formula	space group	system	functional	remark	result	experiment
Cd7SSe2Te4	Cm, no. 8	-1.6% (001) biaxial strain	SevenNet-0 (machine-learned potential)	-	atomic volume 32.6 Å3/atom	-
Ga3PBiSb	P3m1	-	PET-OMAD-S (machine-learned potential)	-	elastic constant C44 21.83 GPa; Poisson's ratio (Hill) 0.295; polycrystalline longitudinal sound velocity 3.741 km s⁻¹; S-wave velocity of the polycrystalline material 2.016 km s⁻¹; Debye temperature from elastic constants 224.8 K	-
hexagonal LaBr3	-	-2.4% (0001) biaxial strain	DFT-PBEsol	-	a-axis length 7.731 Å; lattice parameter c 4.561 Å; density 5.327 g/cm^3; avg. NN distance r_NN 3.066 Å; minimum first-shell distance around Br 3.066 Å; largest Br–ligand distance in the first coordination shell 3.082 Å	unstrained LaBr3 (P63/m): a = 7.965, c = 4.512 Å (diffraction), density 5.057 g/cm³ (298 K)
Al2LuLaO6	P4/mmm, no. 123	-	SevenNet-0 (machine-learned potential)	-	atomic volume 10.5 Å3/atom	-
NbTaZrN3	Amm2, no. 38	+0.75% [100] uniaxial strain	DFT-PBEsol	-	largest Zr–ligand distance in the first coordination shell 2.296 Å; mean lateral strain ε_lat -0.163 %	-
GaBiO3	R-3c, no. 167	-	PBE+D3	-	minimum optical phonon frequency ω_min at the Γ point (imaginary modes negative) -130.5 cm-1	-
In2GaAlO6	R3	-1% uniaxial strain along [0001]	DFT-PBEsol	-	atomic volume 10.5 Å3/atom	-
Ni2Au	Immm, no. 71	in the unit cell of PtNi2	DFT-PBEsol	-	computed VBM–CBM gap 0.00 eV	-
In8AuPd	C222, no. 21	-	PET-OMAD-S (machine-learned potential)	-	minimum optical phonon frequency ω_min at the Γ point (imaginary modes negative) 29.36 cm-1	-
VBiTe4	C2/m, no. 12	-	DFT-PBEsol	-	electronic DOS in a window of about ±0.2 eV centered on the Fermi energy 0.828 states/eV per atom; spin polarisation in the vicinity of the Fermi level 42.15 %; maximum spin magnetic moment on a single atom 1.439 μ_B	-
ordered In0.25Ga0.25Al0.5N	I-4, no. 82	at 5 GPa	DFT-PBEsol	-	atomic volume 11.5 Å3/atom	-
LiK5S3	P-62m, no. 189	-	DFT (r2SCAN)	-	electron effective mass 0.39 mₑ	-
Ga5P2As2Sb	I-4m2	-	DFT-PBEsol	-	atomic volume 22.7 Å3/atom	-
HCdOCl	P6_3mc, no. 186	-	DFT-PBE	without LO-TO splitting	highest phonon wavenumber at q = 0 (without LO–TO splitting) 3647 cm-1	-
BAlSb2	R3m, no. 160	-	PBE+D3(BJ)	-	atomic volume 23.4 Å3/atom	-
LaOI	P4/nmm, no. 129	-	PBE+D3(BJ)	without LO-TO splitting	highest phonon wavenumber at q = 0 (without LO–TO splitting) 446 cm-1	-
cubic perovskite PbCsI3	-	-	DFT-PBEsol	doubtful	energy difference ΔE with respect to the Pnma phase 52.70 meV/atom	-
Ti5Zr	P-6m2, no. 187	at 20 GPa	WC	-	atomic volume 15.4 Å3/atom	-
LaZn5	P6/mmm	-	DFT-PBEsol	-	a-axis length 5.353 Å; lattice parameter c 4.195 Å; density 7.429 g/cm^3; avg. NN distance r_NN 2.686 Å; minimum first-shell distance around Zn 2.605 Å; largest Zn–ligand distance in the first coordination shell 2.677 Å	a = 5.44, c = 4.24 Å (D2d)
InGa2AlO6	Cm	at 9 GPa	MACE-MPA-0+D3(BJ) (machine-learned potential)	-	atomic volume 10.1 Å3/atom	-
Nb2Ti5N7	C2/m, no. 12	-	DFT-PBE	-	minimum optical phonon frequency ω_min at the Γ point (imaginary modes negative) 127.8 cm-1	-
ordered SrHf0.5Ti0.5O3	Amm2, no. 38	Amm2 starting geometry	DFT (r2SCAN)	-	formation energy per atom -3.52 eV atom⁻¹	-
ordered BaZr0.5Ti0.5O3	P4mm, no. 99	starting from the monoclinic Cm structure	HSEsol	-	computed minimum direct energy gap 3.839 eV	-
Ga5AlP6	Cm	-	PBE+D3	-	computed VBM–CBM gap 1.41 eV	-
NbZrO4	P-4m2, no. 115	+1.5% biaxial (001) strain at constant perpendicular cell length	DFT-PBEsol	doubtful: the average over energy may be far from the value at the Fermi level itself, and can even change the other way	electronic DOS in a window of about ±0.2 eV centered on the Fermi energy 0.636 states/eV per atom	-
Sn2CdAu	P-6m2, no. 187	+1.2% [11-20] uniaxial strain	optB88-vdW	-	electronic DOS in a window of about ±0.2 eV centered on the Fermi energy 0.470 states/eV per atom	-
NbRuBa2O6	P4/mmm, no. 123	uniaxial [110] strain of +3%, laterally clamped	WC	-	electronic DOS in a window of about ±0.2 eV centered on the Fermi energy 0.323 states/eV per atom; spin polarisation in the vicinity of the Fermi level -23.86 %; maximum spin magnetic moment on a single atom 0.781 μ_B	-
FeTaB	P-62m, no. 189	-	MACE-MPA-0 (machine-learned potential)	-	formation energy per atom -0.61 eV atom⁻¹	-
VTaSe5	Pm, no. 6	in the unit cell of TaNbSe5	DFT-PBE	-	avg. NN distance r_NN 2.495 Å; mean bond length between the V site and its 6 nearest neighbours 2.570 Å	-
MoTi2S4Se2	-	2D slab, in the unit cell of W2MoS4Se2	DFT-PBE	doubtful	work function φ 5.94 eV	-
Cd5Ag5Sr2	P-6m2, no. 187	-	SevenNet-l3i5 (machine-learned potential)	-	formation energy per atom -0.23 eV atom⁻¹	-
SrK4Se2F2	P4/mmm, no. 123	-	DFT (LDA)	-	computed minimum direct energy gap 1.162 eV	-